DFT results

compound & symmetry & system & functional & remark & electron affinity [eV] & lab value \\
\hline
CdHgSe2 & P3m1 & (11-20) surface, 4.4 Å film & HSE06 & - & 3.73 & - \\
Cd2SeS & Pmn21 & (100) surface, 6.4 Å film & HSE06@PBE & - & 3.94 & - \\
SnGeS2 & Pmc21, no. 26 & 2D form, 2 layers & LDA & doubtful & 4.25 & - \\
Bi2O2Te (101) & I4/mmm, no. 139 & 3.8 Å film & PBE & - & 3.69 & - \\
WSeTe & P-3m1, no. 164 & 2D form, 1 layer & HSE06@PBE & doubtful & 2.83 & - \\
MgSiN2 & R-3m & (11-20) surface, 4.2 Å film & r2SCAN+rVV10 & - & 3.31 & - \\
MgCdS2 (11-20) & R3m, no. 160 & 8.1 Å film & PBEsol & - & 3.91 & - \\
Ge2Sb2Te5 (010) & Cm, no. 8 & 6.1 Å film & WC & - & 3.77 & - \\
MgZnO2 (110) & P4/mmm, no. 123 & 12.6 Å film & PBE+U & - & 2.83 & - \\
t-HfO2 (100) & - & 3.6 Å film & PBEsol & - & 2.25 & HfO2 (phase not stated): electron affinity 2.5 eV \\
CoI2 & - & 2D form & PBE & - & 5.34 & - \\
Al3PAs2 (100) & I-4m2, no. 119 & 7.9 Å film & HSE06@PBE & - & 4.00 & - \\
CdMnTe2 (11-20) & P3m1, no. 156 & 9.0 Å film & PBE & not the ground state & 4.25 & - \\
Hf2TiS6 & C2/m, no. 12 & 2D form, 1 layer & PBE+D3(BJ) & - & 5.56 & - \\
Si4SeS7 & - & 2D form & PBE & doubtful & 3.24 & - \\
Ga3AlPAs3 (11-20) & R3m, no. 160 & 9.9 Å film & PBEsol & - & 4.41 & - \\
GaBSb2 (11-20) & R3m, no. 160 & 8.1 Å film & PBEsol & - & 4.20 & - \\
NaCl-type CdSe (110) & - & 8.0 Å film & RPBE & - & 4.76 & CdSe (hexagonal, P63mc): electron affinity 4.95 eV \\
LiOH & P4/nmm, no. 129 & 2D form, 2 layers & r2SCAN+D3(BJ) & - & 0.64 & - \\
YAlO3 & R-3c & (11-20) surface, 7.9 Å film & PBE & - & 2.56 & - \\
zinc blende InN (110) & - & 14.1 Å film & PBE+D3 & - & 4.85 & InN (P63mc): electron affinity 5.8 eV (approximate) \\
Ba2SnPbO6 & I4/m & (100) surface, 5.9 Å film & r²SCAN & - & 3.94 & - \\
alpha-GeSe & - & 2D form, 2 layers & rev-vdW-DF2 & - & 3.70 & GeSe (Pnma): electron affinity 4.27 eV (ionisation energy less the band gap) \\
GeSiO4 (001) & P2/c, no. 13 & 9.3 Å film & RPBE & - & 4.13 & - \\
MgZn2Te3 (100) & Imm2, no. 44 & 10.9 Å film & r²SCAN & - & 3.19 & - \\
Sn2S3Se & Pm & sheet, 3 layers & PBE+D3(BJ) & doubtful & 5.13 & - \\
AlBCO & P3m1, no. 156 & 2D form, 3 layers & LDA & doubtful & 3.39 & - \\
CaLaAlO4 & I4mm & (100) surface, 9.3 Å film & HSE06@PBE & - & 1.40 & - \\
2H-SnS2 & P-3m1 & sheet, 2 layers & HSE06@PBE & - & 4.96 & SnS2 (P-3m1): electron affinity 4.2 eV \\
GaAlN2 (100) & Pmn21, no. 31 & 4.8 Å film & PBE & - & 3.88 & - \\
CdZnSeTe (11-20) & R3m, no. 160 & 4.3 Å film & PBE & - & 3.41 & - \\
GeSc2Se2Te2 (100) & Imm2, no. 44 & 8.4 Å film & LDA & - & 4.36 & - \\